Calculated properties

Calculations on the Hg_Al defect in AlAuS₂ in C2/c (doped with 8.33% mercury) with r2SCAN yield a unit-cell parameter a of 14.55 angstrom, a unit-cell edge length b of 3.603 angstrom, a lattice parameter c of 6.193 angstrom, an average distance from the impurity site to the 6 nearest atoms of 2.635 angstrom and a change in average atomic volume of 1.948 %.
Calculations on Ga₄Rh in P4̄2₁c with PBEsol yield a lowest zone-center optical phonon frequency (negative if imaginary) of 18.02 cm^-1.
With HSE06, we obtain for CoLaN₃ in C2/m a theoretical direct band gap of 1.829 eV.
Experiment gives Mo2Cu3O9 (monoclinic P2_1/m, P21/m) an ordered moment of 0.74 μB (for Cu, 1.6 K, neutron powder diffraction). Calculations on Mo₂Cu₃O₉ in P1̄ with vdW-DF-cx (remark: doubtful: the moment doesn't fit the electron count, so bands are partly filled on this k-mesh) yield a maximum local spin moment of 0.363 Bohr magnetons.
Calculations on N substituting for O (6-fold site) in Ca4O3F2 in C2/m (1 in 9) with r2SCAN+D3(BJ)-ATM yield a substitution energy of 5.57 eV.
With r2SCAN, we obtain for a neutral Co-on-Al antisite (next to 8 Ru) in Ru7CoAl8 in Cmmm (32-atom cell, from the pure elements) a formation enthalpy of 1.85 eV.
With r2SCAN, we obtain for Zr₄HfCN₄(010) in Imm2 (t_film = 9.1 Å) a work function of 2.18 eV.
Calculations on Ta2W4CN5 in P3m1 with SevenNet-0 (machine-learned potential) yield a bulk modulus B_0 of 344 GPa.
With AM05, we obtain for AlAuTi(110) in I4mm (t_film = 8.3 Å) an electronic DOS in a window of about ±0.2 eV centered on the Fermi energy of 0.949 states/eV per atom.
Calculations on Zn₃HgBeTe₅(100) in Imm2 (t_film = 6.4 Å) with HSE06 yield an E_vac − E_CBM of 3.60 eV.
With LDA, we obtain for B substituting for Ge (site 2 of 2) in SiGe2N4 in P21/m (1 in 8) (remark: doubtful: the moment doesn't fit the electron count, so bands are partly filled on this k-mesh) a total spin moment m_s of the cell of 0.547 Bohr magnetons and a maximum local spin moment of 0.098 Bohr magnetons.
Calculations on the (001) surface of La4YSe5 in I4/m (9.0 Å film) with r2SCAN+SOC yield a work function of 2.20 eV.
Calculations on Ag₂KPSe₄(100) in I4̄2m (t_film = 10.3 Å) with MS0 (remark: doubtful: it includes the strain energy of another functional's geometry) yield a surface energy γ of 0.14 J/m2.
Calculations on Ta substituting for Al in monoclinic AlNbO4 in C2/m (1 in 6) with PBEsol yield a total spin moment m_s of the cell of 1.993 Bohr magnetons and a maximum local spin moment of 0.295 Bohr magnetons.
With r2SCAN, we obtain for the V_P (q = 0) defect (site 2 of 4) in ordered In₀.₂₅Al₀.₇₅P in R3m (32-atom host supercell) an average nearest-neighbor outward relaxation at the defect site of -0.107 angstrom and a displacement d_max of the most displaced host atom of 0.353 angstrom.
Calculations on GaAu₂Y₃(110) in P4/mmm (t_film = 7.5 Å) with PET-OMat-S (machine-learned potential) yield a surface energy γ of 0.91 J/m2.
With HSE06, we obtain for the Oᵢ (q = 0) defect in Ni₃RuSi₄ in R3 (32-atom host supercell) an electronic DOS in a window of about ±0.4 eV centered on the Fermi energy of 0.174 states/eV per atom.
Calculations on the V_Ir (q = 0) defect (14-fold site) in Ir₃Ta₂Mg₂ in R3̄m (vs. pure elements, 28 atoms/cell) with PBEsol yield a formation enthalpy of 1.72 eV.
With r2SCAN, we obtain for AlGa₄N₄P in Imm2 an electronic DOS in a window of about ±0.4 eV centered on the Fermi energy of 0.041 states/eV per atom.
Calculations on the Cd_Al defect in AlYGeO₅ in Pbam (1 in every 4 substituted) with MACE-MPA-0 (machine-learned potential) yield a substitution energy of 7.39 eV.
With MACE-MPA-0 (machine-learned potential), we obtain for ordered Mg₀.₅Cd₀.₂₅Hg₀.₂₅Se in I4̄2m a ΔH_f of -0.83 eV/atom.
Calculations on the V_Zr (q = 0) defect (site 1 of 2) in PtZr₂HfTe₈ in P3m1 (36-atom host supercell) with SOGGA yield an electronic DOS in a window of about ±0.4 eV centered on the Fermi energy of 0.431 states/eV per atom.
With HSE06, we obtain for In₂CuCa in Cmcm (remark: doubtful: it includes the strain energy of another functional's geometry) a ΔH_f of -0.36 eV/atom.
Calculations on In₃HfSc₂(110) in P4/mmm (t_film = 6.7 Å) with PBEsol yield a work function of 3.90 eV.